DFT results

According to r2SCAN+D3(BJ), layered alpha-AlLiO2 (+1.5% biaxial strain in the (0001) plane) has a hole effective mass m_h* harmonically averaged over directions of 1.756 m0.
According to LDA, 1T-PtS2 [P-3m1] (on the lattice of PtSe2) has a lowest q = 0 optical phonon frequency ν_opt (minus sign if imaginary) of 256.0 cm^-1.
According to PBEsol, rock-salt SeY (at 2 GPa) has a density of electronic states g(E) within roughly 0.2 eV on either side of the Fermi level of 0.480 states/eV per atom, a mean Fermi speed of 8.704 10⁵ m/s and a melting temperature of 2534 K. When SeY (Fm-3m) at ambient pressure is measured, the melting point is 2380 K (polycrystal, visual polythermal analysis).
At the AM05 level, a sheet of B2PN (-1.5% biaxial strain in its plane) shows a VBM depth below vacuum of 4.70 eV.
According to MACE-MPA-0 (machine-learned potential), orthorhombic ordered W0.5Mo0.5 [Cmmm] (-3.6% biaxial strain in the (001) plane) has a ΔE vs. the undeformed cell of 77.47 meV per atom and a ⟨σ_∥⟩ (tension positive) of -23.85 GPa.
At the PBE level, orthorhombic GaLuN3Y [Imm2] (at 12 GPa) shows a lattice constant a of 3.233 Å, a cell length b of 4.684 Å, a unit cell dimension c of 9.555 Å, a density ρ of 8.620 g/cm3, an average nearest-neighbor distance ⟨d_NN⟩ of 2.223 Å and a shortest Y–neighbor distance in the first coordination shell of 2.285 Å.
According to WC, tetragonal ordered Sn0.75Si0.25 [P-4m2] has a formation energy from the elements of 0.11 eV/atom.
According to GFN1-xTB (tight binding), trigonal ordered Sn0.25Si0.75 [P3m1] has a volume per atom of 24.1 Å³/atom.
According to PBEsol, HfO2 [P42/nmc] (+4.5% biaxial strain in the (001) plane, other dimensions held) has an average nearest-neighbor distance ⟨d_NN⟩ of 2.095 Å, a shortest O–neighbor distance in the first coordination shell of 2.095 Å and a longest O bond length in the first coordination shell of 2.697 Å.
According to SCAN, La2O7Zr2 pyrochlore (-2.4% uniaxial strain along [001], other dimensions held) has a hole effective mass m_h* harmonically averaged over directions of 0.830 m0.
According to vdW-DF-cx, cubic AlLu2Mg [Fm-3m] has a calculated band gap of 0.00 eV.
According to PBEsol, monoclinic ordered Zr0.25Ti0.75GeSi [C2] (-1% uniaxial strain along [001]) has a volume per atom of 15.2 Å³/atom.
According to HSE06+D3(BJ), alpha-BeO4S (-2% uniaxial strain along [110]) has a calculated min. direct gap of 9.267 eV.
At the r2SCAN level, LiMnC2O6 [R-3] shows a maximum spin magnetic moment on a single atom of 4.050 Bohr magnetons.
According to r2SCAN, tetragonal Cl4CsMnRb [I4mm] (spins ferromagnetic) has a magnetic moment of 0.71 μB per atom.
At the r2SCAN level, Al5PAs4 [R3m] (on the lattice of Ga5PAs4) shows a hole effective mass m_h* harmonically averaged over directions of 0.309 m0.
At the r2SCAN+D3(BJ)-ATM level, orthorhombic NbS8VW2 [Pmm2] (+0.8% biaxial strain in the (010) plane) shows a magnetic moment of 0.15 μB per atom.
At the PBEsol level, monoclinic ordered Hf0.25Ti0.75O2 [P2/c] (P2/c order with 25% unlike pairs) shows a density ρ of 5.199 g/cm3, an average nearest-neighbor distance ⟨d_NN⟩ of 1.934 Å, a lattice constant a of 5.390 Å, a cell length b of 10.81 Å, a unit cell dimension c of 5.607 Å and a lattice angle β of the conventional cell of 118.4 degrees.
According to PET-OMat-S (machine-learned potential), monoclinic GeIr3PtSi3 [Pm] (remark: without LO-TO splitting) has a maximum zone-center phonon frequency (no LO-TO splitting) of 417 cm^-1.
At the PET-OMat-S (machine-learned potential) level, orthorhombic ordered Al0.25In0.25Ga0.5P0.75As0.25 [Imm2] shows a formation energy from the elements of -0.38 eV/atom.
According to PW91, tetragonal N2RuZr [P4/mmm] (remark: doubtful: it includes the strain energy of another functional's geometry) has a formation energy from the elements of -0.57 eV/atom.
At the PBEsol level, cubic GeHf5N8 [F-43m] (remark: doubtful) shows a hole effective mass m_h* harmonically averaged over directions of 0.644 m0.
At the SevenNet-0 (machine-learned potential) level, cubic MnZn3 [Pm-3m] (on the lattice of Ni3Mn) shows an incompressibility of 253 GPa.
According to AM05, rhombohedral CoNi3Si4 [R3] has an electronic DOS g(E_F) of 0.237 states/eV per atom.
According to GFN1-xTB (tight binding), GaN (+2% biaxial strain in the (0001) plane, other dimensions held) has a lowest q = 0 optical phonon frequency ν_opt (minus sign if imaginary) of 96.68 cm^-1.
According to PBE, monoclinic Cu7Zn [P2/m] (-0.8% biaxial strain in the (001) plane) has an electronic DOS g(E_F) of 0.285 states/eV per atom, a ΔE vs. the undeformed cell of 1.420 meV per atom and a ⟨σ_∥⟩ (tension positive) of -2.150 GPa.
At the PBE level, Mg3SeTe2 [P3m1] shows a calculated band gap of 1.84 eV.
At the r2SCAN level, a nanosheet of CuF2 shows a calculated band gap of 1.56 eV.
According to PBE, rhombohedral CaCeFe2O6 [R32] (at 8 GPa) has a magnetic moment of 0.47 μB per atom.
According to PET-OMat-S (machine-learned potential), monoclinic N2ScY [Cm] has an aggregate shear-wave velocity V_S of 4.973 km s⁻¹ and a θ_D from the mean sound velocity of 692.4 K.
At the PBE+U level, cubic O3SrTi [Pm-3m] shows a lowest q = 0 optical phonon frequency ν_opt (minus sign if imaginary) of 120.2 cm^-1.
At the PET-MAD-S 1.6 (machine-learned potential) level, HfSi5C4Ge2 [Pmm2] (-1.6% biaxial strain in the (100) plane) shows a volume per atom of 13.9 Å³/atom.